Calculated properties

crystal & symmetry & case & functional & remark & result & observed \\
\hline
AgZn$_{2}$GaS$_{4}$ & Pmn2$_{1}$ & - & DFT-PBEsol & - & orientationally averaged effective hole mass (harmonic average) 0.431 m_e & - \\
AlPt$_{2}$ & I4/mmm & - & MACE-MPA-0 (machine-learned potential) & - & volume 14.9 Å³/atom & - \\
WMoS2Se2 & P-6m2 & +1.5% biaxial strain in the (0001) plane & HSE06@PBE & - & computed energy band gap 0.79 eV & WMoS2Se2 (alloy, P63/mmc): optical gap = 1.74 eV (nanostructure, UV-Vis absorbance) \\
W$_{3}$Mo$_{2}$Si$_{10}$ & Fmmm & ε_[100] = +1.5%, uniaxial & PET-MAD-S 1.6 (machine-learned potential) & - & strain energy per atom 3.901 meV per atom; uniaxial stress σ (positive in tension) 6.278 GPa & - \\
Fe$_{2}$Co$_{3}$Ga & P4/mmm & biaxially strained by -1.5% in the (100) plane & DFT-PBEsol & - & c-axis lattice parameter 8.252 Å; density ρ 8.992 g/cm³; ⟨d$_{NN}$⟩ 2.417 Å; shortest Ga–X distance (X in the first shell) 2.461 Å; longest Ga–X distance (X = first-shell neighbor) 2.461 Å; (100) out-of-plane strain 1.929 % & - \\
Bi2Sb2Se3Te3 & R3m & -1% uniaxial strain along [1-100] & PBE+D3(BJ) & - & volume 29.7 Å³/atom & - \\
InGa$_{3}$N$_{4}$ & P-4m2 & biaxially strained by -1.2% in the (001) plane & HSE06@PBE & - & computed smallest valence-to-conduction band gap at the same k-point 2.045 eV & InGa3N4 (alloy, P63mc): band gap = 2.55 eV (film, 105 nm, 295 K, optical transmission) \\
Ga$_{4}$As$_{3}$Sb & Amm2 & - & DFT-PBEsol & - & frequency of the lowest Γ-point optical mode (negative values denote imaginary frequencies) 47.11 cm-1 & - \\
scheelite-type KTcO4 & I41/a & at 6 GPa & hybrid DFT (HSE06) & - & computed energy band gap 4.55 eV & - \\
Ta$_{6}$AuCu & Pm-3 & - & DFT-PBEsol & - & volume 16.9 Å³/atom & - \\
hcp Sc & P6$_{3}$/mmc & biaxially strained by +1.5% in the (10-10) plane & DFT-PBEsol & - & DOS near E$_{F}$ (about ±0.2 eV) 2.000 states/eV per atom; avg. Fermi velocity v$_{F}$ 2.329 10⁵ m/s; strain energy per atom 4.009 meV per atom; mean in-plane stress σ$_{∥}$ (positive = tensile) 1.631 GPa & - \\
In$_{3}$GaN$_{3}$As & P3m1 & - & DFT-PBEsol & doubtful: the cell is unstable against strain in DFT & elastic stiffness coefficient c$_{11}$ 104.8 GPa; elastic stiffness coefficient c$_{12}$ 124.3 GPa; elastic stiffness coefficient c$_{13}$ 80.48 GPa; elastic stiffness coefficient c$_{33}$ 157.8 GPa; elastic stiffness coefficient c$_{44}$ 20.09 GPa & - \\
HfZr3O8 & P-4m2 & +1.2% uniaxial strain along [001] & DFT-PBEsol & doubtful & orientationally averaged effective hole mass (harmonic average) 1.270 m_e & - \\
GaAl$_{2}$BAs$_{4}$ & P3m1 & - & DFT-PBEsol & - & density ρ 4.390 g/cm³; ⟨d$_{NN}$⟩ 2.312 Å; cell length a 3.844 Å; c-axis lattice parameter 12.84 Å; first-shell ⟨d⟩ at the As site 2.368 Å & - \\
HgZn$_{3}$S$_{4}$ & P3m1 & biaxially strained by -1.5% in the (0001) plane & DFT-PBE & - & (0001) out-of-plane strain 0.951 % & - \\
Cd$_{2}$ZnTe$_{3}$ & P3m1 & P3m1 configuration, 17% heteroatomic pairs & DFT-PBEsol & doubtful: it includes the strain energy of another functional's geometry & relative energy taking the P3m1 atomic ordering with 33% unlike-species pairs as zero 0.208 meV per atom & - \\
Ge$_{2}$SeTe & Cm & Cm configuration, 50% heteroatomic pairs & DFT (r2SCAN) & - & cell length a 13.68 Å; cell parameter along the b axis 4.064 Å; c-axis lattice parameter 11.89 Å; density ρ 5.659 g/cm³; ⟨d$_{NN}$⟩ 2.667 Å & - \\
Ti$_{2}$Ag & I4/mmm & - & PET-MAD-S 1.6 (machine-learned potential) & - & volume 17.1 Å³/atom & - \\
CoPbH3 & Cmcm & at 4 GPa & rVV10 & - & cell length a 3.272 Å; cell parameter along the b axis 13.36 Å; c-axis lattice parameter 4.916 Å; density ρ 8.321 g/cm³; ⟨d$_{NN}$⟩ 1.496 Å; shortest Co–X distance (X in the first shell) 1.582 Å & - \\
MnS2 & Pnnm & +0.75% uniaxial strain along [100] & SevenNet-l3i5 (machine-learned potential) & - & strain energy per atom 0.362 meV per atom; uniaxial stress σ (positive in tension) 1.112 GPa & - \\
bcc Sb & - & - & PBEsol+D3(BJ) & - & DOS near E$_{F}$ (about ±0.4 eV) 0.603 states/eV per atom & - \\
Cu$_{4}$OS & P-43m & - & PET-OMAD-S+D3(BJ) (machine-learned potential) & - & volume 15.1 Å³/atom & - \\
ZrTiO$_{4}$ & P2$_{1}$2$_{1}$2 & biaxially strained by -1% in the (010) plane & PET-OMat-S (machine-learned potential) & - & volume 11.5 Å³/atom & - \\
AlN & P6$_{3}$/mmc & - & MS2 & - & average electron effective mass 0.30 m_e & - \\